DFT results

## Ca3MnNiO6 [R-3c], biaxially strained by -1.2% in the (11-20) plane
PBEsol+U results
remark: not the ground state
largest spin moment on one atom: 3.020 μB
measured: unstrained Ca3MnNiO6 (R-3c): ordered moment = 2.2 μB (for Mn, neutron powder diffraction)

## HfO8SiSn2 [Pmmm]
HSE06 results
volume: 11.1 Å³ per atom

## Ca3F2Sn [Cmcm], P = 1 GPa
HSE06 results
remark: doubtful
mean electron mass: 0.53 electron masses

## Br3Cs2IMg [Immm], P = 1.5 GPa
SCAN0 results
theoretical smallest direct gap: 5.995 eV
median energy of the optical transitions: 10.51 eV

## GeMn3 [P6_3/mmc]
PET-OMat-S (machine-learned potential) results
volume: 11.6 Å³ per atom

## InGeP [P63mc]
r2SCAN+D3(BJ) results
remark: doubtful: it includes the strain energy of another functional's geometry
energy of formation: 0.07 eV per atom

## Bi4Sb2Se3 [P-3m1]
r2SCAN+D3(BJ) results
energy of formation: -0.18 eV per atom

## MoSi2W2 [P4/mbm]
HSE06 results
lowest optical phonon at the zone centre (negative if imaginary): 69.58 cm⁻¹

## C23H6F10O2S2 [P-1], P = 2 GPa
HISS results
remark: doubtful
mean electron mass: 4.13 electron masses

## delafossite CuInO2 [R-3m], [1-100]–[11-20] shear strain: +1.5%
r2SCAN+D3(BJ)+SOC results
remark: doubtful
hole mass (harmonic mean over directions): 3.010 m_e

## ordered Ga0.5Al0.5Te0.125Se0.875 [P3m1]
TASK results
mean electron mass: 0.62 electron masses

## Ag3Cu3Sn2 [Pmmm]
PET-OMat-S (machine-learned potential) results
volume: 17.1 Å³ per atom

## NaS2Sc [R-3m], uniaxial [11-20] strain of +3%
PBEsol results
energy relative to the unstrained cell: 5.293 meV/atom
uniaxial stress, positive in tension: 2.960 GPa

## ordered Cd0.375Hg0.125Zn0.5S [R3m]
HSE06 results
theoretical smallest direct gap: 1.801 eV

## Al2N8Sc3Y3 [R3m]
r2SCAN results
volume: 11.8 Å³ per atom

## ordered Sb2S1.5Se1.5, two-dimensional (2D) nanosheet, biaxially strained in plane by +2%
PET-MAD-S 1.6+D3(BJ) (machine-learned potential) results
energy relative to the unstrained cell: 3.473 meV/atom
mean in-plane stress, positive in tension: 0.730 N/m